{"compound": "monoclinic manganese(III) oxide", "space_group": "C2/c", "method": "HSE06", "cell volume per atom [Å³ per atom]": 10.4, "observed": "Mn2O3 (Ia-3): volume 10.43 Å³/atom (diffraction)"}
{"compound": "FeO", "space_group": "P21/c", "method": "r2SCAN+U", "maximum local magnetic moment [μ_B]": 3.41, "saturation magnetisation μ_0M_s [T]": 0.00, "observed": "FeO (Fm-3m): ordered moment 4.03 μB (for Fe, for the composition Fe₀.₉₉O, at 8 K, by neutron diffraction, on a powder)"}
{"compound": "tetragonal Hg2GeO4", "space_group": "I41/a", "method": "r2SCAN+U", "calculated band-gap energy [eV]": 2.55}
{"compound": "tetragonal Fe2VF6", "space_group": "P42/mnm", "method": "r2SCAN+U", "cell volume per atom [Å³ per atom]": 12.3}
{"compound": "cubic TaIr6Zn", "space_group": "Fm-3m", "method": "PBE", "magnetization M [μB/atom]": 0.00}
{"compound": "trigonal Na2Cu5S5", "space_group": "P3m1", "method": "r2SCAN", "cell volume per atom [Å³ per atom]": 17.3}
{"compound": "hexagonal zinc nitride", "space_group": "P6/mmm", "method": "r2SCAN", "formation energy [eV per atom]": 0.32, "observed": "Zn3N2 (cubic, Ia-3): formation enthalpy -22.6 kJ/mol, or -0.0468 eV/atom (298 K)"}
{"compound": "orthorhombic CoCrO3", "space_group": "Pnma", "method": "r2SCAN+U", "formation energy [eV per atom]": -1.69}
{"compound": "YH3", "space_group": "Pm-3m", "method": "r2SCAN", "ρ_calc [g/cm^3]": 2.00, "E_coh [eV per atom]": 3.09, "observed": "YH3 (hexagonal close-packed): density 3.946 g/cm³ (X-ray density)"}
{"compound": "tetragonal KCo2Se2", "space_group": "I4/mmm", "system": "double counting: fixed, kelvin: 600", "method": "PBEsol+DMFT at 600 K with a fixed double counting, paramagnetic", "mass renormalisation factor within DMFT": 4.5, "electronic specific heat coefficient γ per formula unit from dynamical mean-field theory [mJ/(mol K²)]": 83.1, "maximum single-axis long-lived local moment of the paramagnetic phase from DMFT [μ_B]": 1.6, "largest single-axis instantaneous local moment from dynamical mean-field theory [μ_B]": 1.92}
{"compound": "tetragonal YAg2BS4", "space_group": "I-42m", "method": "r2SCAN", "magnetization M [μB/atom]": 0.00}
{"compound": "NaAg(CO3)2", "space_group": "I4/mmm", "method": "r2SCAN", "magnetization M [μB/atom]": 0.00}
{"compound": "tetragonal Ni2OsIr3", "space_group": "P4/mmm", "method": "r2SCAN", "ρ_calc [g/cm^3]": 18.80, "E_coh [eV per atom]": 6.42, "density of states at the Fermi level [per eV per atom]": 1.09}
{"compound": "trigonal Zr2BI2", "space_group": "P-3m1", "method": "r2SCAN+rVV10", "ρ_calc [g/cm^3]": 6.17, "energy above the convex hull of competing phases [meV atom⁻¹]": -7, "E_coh [eV per atom]": 5.23, "density of states at the Fermi level [per eV per atom]": 0.28}
{"compound": "orthorhombic La2NiPt", "space_group": "Amm2", "method": "r2SCAN", "magnetization M [μB/atom]": 0.00}
{"compound": "cubic Mn4Co8Sn3Sb", "space_group": "Pm-3m", "method": "r2SCAN", "magnetization M [μB/atom]": 1.33, "observed": "Co2MnSn0.75Sb0.25 (alloy, Fm-3m): saturation moment per atom 1.265 μB (5 K, SQUID)"}
{"compound": "B2 NiGa", "space_group": "Pm-3m", "method": "r2SCAN", "compression modulus [GPa]": 178}
{"compound": "SrCuSeF", "space_group": "P4/nmm", "method": "r2SCAN+rVV10", "magnetization M [μB/atom]": 0.00}
{"compound": "monoclinic Ba3ZnN", "space_group": "C2/m", "method": "r2SCAN+rVV10", "ρ_calc [g/cm^3]": 4.75, "energy above the convex hull of competing phases [meV atom⁻¹]": 34, "E_coh [eV per atom]": 3.05, "density of states at the Fermi level [per eV per atom]": 0.34}
{"compound": "CaMg9O10", "space_group": "Pmmm", "method": "PBEsol, quasi-harmonic to first order", "direction-averaged linear CTE at room temperature from PBEsol [10⁻⁶/K]": 12.2, "average linear thermal expansion coefficient from 300 to 1000 K calculated with PBEsol [10⁻⁶/K]": 14.4, "thermodynamic Gruneisen parameter γ_th from PBEsol at room temperature": 1.64}
{"compound": "CaMg2TeO6", "space_group": "R3", "method": "HSE06", "calculated band-gap energy [eV]": 5.04}
{"compound": "BaMg2P2", "space_group": "I4/mmm", "method": "HSEsol", "calculated band-gap energy [eV]": 1.16}
{"compound": "tetragonal sodium zinc antimonide", "space_group": "P4/nmm", "method": "PBE", "ρ_calc [g/cm^3]": 4.66, "energy above the convex hull of competing phases [meV atom⁻¹]": 7, "E_coh [eV per atom]": 1.94, "density of states at the Fermi level [per eV per atom]": 0.13}
{"compound": "tetragonal EuHgBi2", "space_group": "I4/mmm", "method": "HSE06", "calculated band-gap energy [eV]": 0.00}